First-principles data

rev-vdW-DF2 gives silver gallium telluride (space group R3m) a density of states within about 0.2 eV of the Fermi level of 0.587 states/eV per atom and a mean Fermi velocity of 6.231 10⁵ m/s. r2SCAN0 predicts that ordered Hf0.5Zr0.25Ti0.25O2 (space group C2/m) (under biaxial strain of -2.25% in the (001) plane) has a calculated band gap of 5.2 eV. PBE0@PBE predicts that HfZrO4 (space group P21/c) has a calculated smallest direct gap of 6.444 eV. DFT (LDA) gives FeNiB2 (space group Amm2) (+1% biaxial strain in the (001) plane) a density of states within about 0.2 eV of the Fermi level of 0.445 states/eV per atom, a mean Fermi velocity of 3.102 10⁵ m/s, a spin polarisation near the Fermi level of 6.72 % and a largest spin moment on one atom of 1.097 μB. DFT-PBE predicts that HfTaSi (space group Amm2) has a lattice constant a of 4.470 Å, a lattice constant b of 3.525 Å, a lattice constant c of 13.38 Å, a density of 12.21 g/cm³, a mean distance to the nearest neighbour of 2.773 Å and a shortest distance from Ta to its first shell of neighbours of 2.693 Å. PET-MAD-S 1.6 (machine-learned potential) predicts that K3TiF7 (space group P4/mbm) has a lowest optical phonon at the zone centre (negative if imaginary) of -50.38 cm⁻¹. DFT-PBE predicts that Na4PNF2 (space group P3m1) (at p = 9 GPa) has a volume of 14 Å³/atom. DFT-PBEsol gives CoFe (space group Imma) a volume of 11 Å³/atom. In experiments on CoFe (Pm-3m), the volume is 11.66 Å³/atom (diffraction). DFT (r2SCAN) predicts that Ca5Ga2As6 (space group Pbam) (under biaxial strain of -1.2% in the (100) plane) has a calculated band gap of 0.4 eV. PET-OMat-S (machine-learned potential) gives wolframite-type scandium tantalate a volume of 12 Å³/atom. DFT (r2SCAN) gives a sheet of thallous sulfide a mean distance to the nearest neighbour of 2.912 Å, a height between the outermost atoms of 3.463 Å, a lattice constant a of 4.055 Å and a mean distance from the S site to its 6 nearest neighbours of 2.912 Å. SevenNet-0 (machine-learned potential) predicts that ordered Sn0.5Ge2.5Pb2 (space group I-4m2) has an elastic constant C44 of 9.47 GPa, a Poisson's ratio (Hill average) of 0.400, a longitudinal speed of sound in a polycrystal of 2.868 km/s, a transverse speed of sound in a polycrystal of 1.173 km/s and an elastic Debye temperature of 123.1 K. DFT (LDA) gives ordered PbS0.5Se0.25Te0.25 (space group Pm) (remark: doubtful) a hole mass (harmonic mean over directions) of 0.229 m_e. DFT-PBEsol gives Al4P3As (space group I-42m) (-0.5% biaxial strain in the (001) plane) a volume of 21 Å³/atom. SevenNet-0 (machine-learned potential) predicts that AuAg7InSn (space group Pm) has a shear modulus (Hill average) of 10.41 GPa, a Young's modulus (Hill average) of 29.80 GPa, a Poisson's ratio (Hill average) of 0.431, a longitudinal speed of sound in a polycrystal of 2.925 km/s, a transverse speed of sound in a polycrystal of 1.015 km/s and an elastic Debye temperature of 127.7 K. DFT-PBE predicts that In5GaN6 (space group Pmm2) (remark: doubtful) has a shear modulus (Hill average) of 56.88 GPa, a Young's modulus (Hill average) of 148.5 GPa, a Poisson's ratio (Hill average) of 0.305, a Vickers hardness (empirical estimate) of 8.589 GPa, a longitudinal speed of sound in a polycrystal of 5.555 km/s and a transverse speed of sound in a polycrystal of 2.940 km/s. DFT-PBEsol predicts that EuSnN2 (space group P3m1) has a mean Fermi velocity of 0.879 10⁵ m/s and a largest spin moment on one atom of 6.330 μB. DFT-PBE gives La2BiFeO6 (space group P-6m2) a volume of 16 Å³/atom. DFT (r2SCAN) gives MoIrSiGe (space group Pmm2) (at 6 GPa) a density of states within about 0.4 eV of the Fermi level of 0.490 states/eV per atom. DFT-PBE predicts that InGaScAlO6 (space group R3) (uniaxial strain ∥ [0001]: -1.5%) has a mean electron mass of 0.34 m_e. DFT-PBEsol gives WTi3O8 (space group Cm) ((001) biaxial strain, ε_∥ = -2.4%, ε_⊥ = 0) a density of states within about 0.4 eV of the Fermi level of 0.208 states/eV per atom, an energy relative to the unstrained cell of 18.40 meV/atom and a mean in-plane stress, positive in tension of -11.57 GPa. DFT-PBEsol gives Ca2MnCoO6 (space group P4/mmm) a density of states within about 0.2 eV of the Fermi level of 0.589 states/eV per atom, a spin polarisation near the Fermi level of 5.70 % and a largest spin moment on one atom of 2.378 μB. DFT-PBEsol gives nickel(II) oxide (space group R-3m) a volume of 9 Å³/atom. Experimentally, NiO (Fm-3m) has a volume of 9.08 Å³/atom (diffraction). MACE-MPA-0 (machine-learned potential) predicts that InScSe3 (space group P63/mmc) has a bulk modulus of 53 GPa.